Computed values

DFT (PBEsol) run on orthorhombic ordered Mg₀.₄Cd₀.₄Zn₀.₂Se [Imm2], with the lattice vectors of Mg₂Cd₂ZnS₅ finished: median optical transition energy = 5.774 eV
r2SCAN meta-GGA run on tetragonal ordered Mg₀.₆Hg₀.₄Se [I-4m2], (001) in-plane biaxial strain of +0.75% finished: average volume per atom = 27.6 Å³ per atom
r2SCAN meta-GGA run on trigonal Sn₆Cu₃Ag₂Pd [P3m1], under uniaxial strain of +2% in the [0001] direction finished: average volume per atom = 20.5 Å³ per atom
DFT (PBEsol) run on LaPdMnGe2 [I-4m2], spins 120° spiral finished: net magnetic moment μ = 0.00 μB/atom
TPSS run on tetragonal Fe₅Hf₄Sc [P4/mmm] finished: electronic DOS in a window of about ±0.2 eV centered on the Fermi energy = 0.290 states/eV per atom
DFT (PBEsol) run on triclinic ordered MgPbSb₀.₅P₀.₅As [P1] finished: heat of formation = -0.05 eV/atom
MACE-MPA-0+D3(BJ) (machine-learned potential) run on tetragonal Bi₄Ge₃O₁₂ [I4/mmm] finished: heat of formation = -1.63 eV/atom
GFN1-xTB (tight binding) run on Al5PAs3Sb [Imm2] (remark: without LO-TO splitting) finished: ω_max(Γ) = 415 cm^-1
DFT (PBEsol) run on MoPt3Co2 [P-6m2] finished: net magnetic moment μ = 0.71 μB/atom
DFT (PBEsol) run on L12 Ni₃Ge [Pm-3m] finished: electronic DOS in a window of about ±0.2 eV centered on the Fermi energy = 0.591 states/eV per atom, average band velocity magnitude at EF = 1.442 10⁵ m/s, Hill shear modulus = 98.54 GPa, Hill Young's modulus EH = 256.8 GPa, C11 = 313.8 GPa, C12 = 169.2 GPa [expt.: C11 263 GPa (single crystal), C12 143 GPa (single crystal)]
DFT-LDA run on Sc4TeS2 [Cmcm] finished: electronic DOS in a window of about ±0.4 eV centered on the Fermi energy = 0.643 states/eV per atom
rVV10 run on rhombohedral Bi₂Sr₃Se₄Te₂ [R-3m], with the lattice vectors of Sr₃Bi₂S₄Te₂ finished: computed minimum direct band gap = 0.708 eV
HSE06 hybrid DFT run on orthorhombic WZr₃N₆ [Cmc2₁] finished: computed minimum direct band gap = 2.939 eV
DFT (PBEsol) run on CaPbGe2O6 [Fm-3m] finished: polycrystalline longitudinal sound velocity = 6.819 km/s, isotropic aggregate VS = 4.009 km/s, elastic Debye temperature θD = 596.2 K
r2SCAN meta-GGA run on NpNi2 [R-3m], +1% uniaxial strain along [0001] finished: computed band-gap energy = 0.00 eV
HSE06 hybrid DFT run on monoclinic Bi₂Sr₂O₇ [C2/m], with the lattice vectors of Ba₂Bi₂O₇ finished: computed minimum direct band gap = 2.383 eV, median optical transition energy = 7.001 eV
r2SCAN meta-GGA run on Rh3ReAs4 [Pm] finished: average volume per atom = 15.7 Å³ per atom
r2SCAN meta-GGA run on cubic WCoSr₂O₆ [Fm-3m] finished: net magnetic moment μ = 0.30 μB/atom
WC run on cubic In₃Ba [Pm-3m] finished: lowest Γ-point phonon frequency excluding acoustic modes (imaginary reported as negative) = 30.31 cm^-1
DFT (PBEsol) run on Mg6MnAs2 [P-62m] finished: net magnetic moment μ = 0.40 μB/atom
r2SCAN meta-GGA run on monoclinic Al₂PtW₄Nb [Pm] finished: electronic DOS in a window of about ±0.2 eV centered on the Fermi energy = 0.522 states/eV per atom
DFT (PBEsol) run on tetragonal ordered BeCd₀.₅Hg₀.₅Se₂ [I-42m] finished: directionally averaged hole effective mass (harmonic mean) = 0.228 m_0, Hill shear modulus = 26.52 GPa, Hill Young's modulus EH = 69.87 GPa, C11 = 83.09 GPa, C12 = 49.35 GPa
rVV10 run on triclinic C₄₆H₅₄Si₂ [P-1], at a pressure of 2 GPa (remark: doubtful) finished: average electron effective mass = 2.70 m_0
DFT-LDA run on cubic SiBr₄ [I-43m], at a pressure of 1 GPa finished: average electron effective mass = 1.04 m_0